According to HISS, Zr4AlAs (P4/mcc, no. 124) has a computed band gap of 0.00 eV. According to HISS, an atomically thin sheet of Hf2PtS3Se3 (Cm, no. 8) (1 layer) has a computed band gap of 1.98 eV. At the DFT (r2SCAN) level, ordered Sr0.5Ca0.5Ga (Amm2, no. 38) shows a computed band gap of 0.00 eV. According to SG4, La6NiSn2 (111) (Fm-3m, no. 225) (11.7 Å film) has a computed band gap of 0.00 eV. At the sX-LDA level, the (10-10) facet of ThNF (thorium nitride fluoride) (R-3m, no. 166) (3.4 Å film) shows a computed band gap of 1.62 eV. In the lab, bulk ThNF (R-3m) shows a band gap of 3.0 eV (approximate experimental value). According to hybrid DFT (HSE06), BiFeO3 (bismuth ferrite) (R-3c, no. 167) has a computed band gap of 2.10 eV. At the HISS level, the (100) surface of Ba2ThS6 (P42/nmc) (10.9 Å film) shows a computed band gap of 2.67 eV. Measurements on bulk Ba2ThS6 (P42/nmc) find a band gap of 2.46 eV (optical measurement). At the TM level, Ba2PdGa2 (C2/m, no. 12) shows a computed band gap of 0.00 eV.